compound  space group  functional  result  measured
YB3O6  Pca21  r²SCAN shifted to the HSE06 gap  RI (long-wavelength limit) 1.79; ion-clamped dielectric constant 3.19; n(589 nm) 1.80; double refraction at long wavelengths 0.019; birefringence at 589 nm 0.020; Abbe number 76  -
monoclinic RbNaCN₂  P2/c  r²SCAN shifted to the HSE06 gap  RI (long-wavelength limit) 1.70; ion-clamped dielectric constant 2.88; n(589 nm) 1.73; double refraction at long wavelengths 0.326; birefringence at 589 nm 0.358; Abbe number 31  -
trigonal Tl₂Bi₂SnS₆  P3̄1m  r²SCAN shifted to the HSE06 gap with spin–orbit coupling  RI (long-wavelength limit) 3.18; ion-clamped dielectric constant 10.1; n(589 nm) 3.87; double refraction at long wavelengths 0.049; birefringence at 589 nm 0.432; lowest photon energy with direct absorption coefficient α_dir ≥ 1 μm⁻¹ 1.53 eV  -
Pr(HCO2)3  R3m  r²SCAN shifted to the HSE06 gap  RI (long-wavelength limit) 1.69; ion-clamped dielectric constant 2.87; n(589 nm) 1.71; double refraction at long wavelengths 0.014; birefringence at 589 nm 0.018; Abbe number 53  -
monoclinic Ga₂Ge₂O₇  C2/m  r²SCAN shifted to the HSE06 gap  RI (long-wavelength limit) 1.82; ion-clamped dielectric constant 3.30; n(589 nm) 1.84; double refraction at long wavelengths 0.039; birefringence at 589 nm 0.041; Abbe number 47  -
Cs3KAu2Sb2  Pm  r²SCAN+rVV10 shifted to the HSE06 gap  RI (long-wavelength limit) 2.69; ion-clamped dielectric constant 7.22; n(589 nm) 3.55; double refraction at long wavelengths 0.494; birefringence at 589 nm 1.431; lowest photon energy with direct absorption coefficient α_dir ≥ 1 μm⁻¹ 1.64 eV  -
monoclinic Ca(NH₃)(H₅BN)₂  P2₁/c  r²SCAN+rVV10 shifted to the HSE06 gap  RI (long-wavelength limit) 1.61; ion-clamped dielectric constant 2.60; n(589 nm) 1.63; double refraction at long wavelengths 0.019; birefringence at 589 nm 0.021; Abbe number 49  -
C6H28As4N2O20Zn4  P-1  r²SCAN+rVV10 shifted to the HSE06 gap  RI (long-wavelength limit) 1.65; ion-clamped dielectric constant 2.73; n(589 nm) 1.67; double refraction at long wavelengths 0.037; birefringence at 589 nm 0.038; Abbe number 59  -
hexagonal Na₆SbP  P6̄m2  r²SCAN+rVV10 shifted to the HSE06 gap  RI (long-wavelength limit) 2.69; ion-clamped dielectric constant 7.22; n(589 nm) 3.18; double refraction at long wavelengths 0.039; birefringence at 589 nm 0.170; lowest photon energy with direct absorption coefficient α_dir ≥ 1 μm⁻¹ 1.03 eV  -
monoclinic Bi₂Se₃  P2₁/m  r²SCAN+rVV10 shifted to the HSE06 gap  RI (long-wavelength limit) 3.81; ion-clamped dielectric constant 14.5; n(589 nm) 5.15; double refraction at long wavelengths 0.243; birefringence at 589 nm 1.047; lowest photon energy with direct absorption coefficient α_dir ≥ 1 μm⁻¹ 1.52 eV  Bi2Se3 (R-3m): electronic permittivity 29 (single crystal, in the basal plane, infrared optics)
tetragonal Sc₂MoO₆  P4₂/mnm  r²SCAN shifted to the HSE06 gap  RI (long-wavelength limit) 2.34; ion-clamped dielectric constant 5.50; n(589 nm) 2.47; double refraction at long wavelengths 0.084; birefringence at 589 nm 0.078; Abbe number 13  -
tetragonal Cs₃Eu₂I₂Br₅  I4/mmm  r²SCAN+rVV10 shifted to the HSE06 gap  RI (long-wavelength limit) 1.70; ion-clamped dielectric constant 2.89; n(589 nm) 1.74; double refraction at long wavelengths 0.006; birefringence at 589 nm 0.003; Abbe number 23  -
orthorhombic CaZr₄N₆  Cmcm  r²SCAN shifted to the HSE06 gap  RI (long-wavelength limit) 2.90; ion-clamped dielectric constant 8.43; n(589 nm) 3.26; double refraction at long wavelengths 0.233; birefringence at 589 nm 0.425; lowest photon energy with direct absorption coefficient α_dir ≥ 1 μm⁻¹ 1.70 eV  -
cubic Ra₂SrIrO₆  Fm3̄m  r²SCAN shifted to the HSE06 gap  RI (long-wavelength limit) 2.31; ion-clamped dielectric constant 5.33; n(589 nm) 2.72; lowest photon energy with direct absorption coefficient α_dir ≥ 1 μm⁻¹ 2.16 eV; theoretical blueshift of the absorption onset from the bandgap 0.33 eV; lowest photon energy with direct absorption coefficient α_dir ≥ 10 μm⁻¹ 2.35 eV  -
trigonal NiSnTeO₆  P3̄1c  r²SCAN+U shifted to the HSE06 gap  RI (long-wavelength limit) 1.96; ion-clamped dielectric constant 3.82; n(589 nm) 1.99; double refraction at long wavelengths 0.070; birefringence at 589 nm 0.068; Abbe number 35  -
rhombohedral InHf₃F₁₅  R3̄c  r²SCAN shifted to the HSE06 gap  RI (long-wavelength limit) 1.56; ion-clamped dielectric constant 2.45; n(589 nm) 1.57; double refraction at long wavelengths 0.001; birefringence at 589 nm 0.001; Abbe number 89  -
monoclinic Ca₂NiNb₂O₈  C2/c  r²SCAN+U shifted to the HSE06 gap  RI (long-wavelength limit) 2.09; ion-clamped dielectric constant 4.38; n(589 nm) 2.15; double refraction at long wavelengths 0.053; birefringence at 589 nm 0.055; Abbe number 30  -
NaH2I  Pmmn  r²SCAN shifted to the HSE06 gap with spin–orbit coupling  RI (long-wavelength limit) 1.65; ion-clamped dielectric constant 2.73; n(589 nm) 1.69; double refraction at long wavelengths 0.064; birefringence at 589 nm 0.070; Abbe number 26  -
tetragonal Y₂VO₄(AsO₄)  I4̄m2  r²SCAN shifted to the HSE06 gap  RI (long-wavelength limit) 1.91; ion-clamped dielectric constant 3.64; n(589 nm) 1.94; double refraction at long wavelengths 0.137; birefringence at 589 nm 0.147; Abbe number 36  -
triclinic PbC₁₂N₄H₁₀Cl₂  P1̄  r²SCAN+rVV10 shifted to the HSE06 gap  RI (long-wavelength limit) 1.90; ion-clamped dielectric constant 3.61; n(589 nm) 2.00; double refraction at long wavelengths 0.524; birefringence at 589 nm 0.674; Abbe number 9.8  -
triclinic Cs₂Ru(NO)(C₂O₄)Cl₃  P1̄  r²SCAN shifted to the HSE06 gap  RI (long-wavelength limit) 1.80; ion-clamped dielectric constant 3.24; n(589 nm) 1.86; double refraction at long wavelengths 0.299; birefringence at 589 nm 0.351; Abbe number 19  -
monoclinic Na₂ZnO₂  P2₁/c  r²SCAN shifted to the HSE06 gap  RI (long-wavelength limit) 1.74; ion-clamped dielectric constant 3.04; n(589 nm) 1.80; double refraction at long wavelengths 0.039; birefringence at 589 nm 0.044; Abbe number 15  -
rhombohedral AuScS₂  R3̄m  r²SCAN shifted to the HSE06 gap  RI (long-wavelength limit) 2.55; ion-clamped dielectric constant 6.53; n(589 nm) 2.75; double refraction at long wavelengths 0.296; birefringence at 589 nm 0.309; lowest photon energy with direct absorption coefficient α_dir ≥ 1 μm⁻¹ 3.12 eV  -
KAs4O6Br  P6/mmm  r²SCAN+rVV10 shifted to the HSE06 gap  RI (long-wavelength limit) 1.95; ion-clamped dielectric constant 3.81; n(589 nm) 2.01; double refraction at long wavelengths 0.150; birefringence at 589 nm 0.170; Abbe number 24  -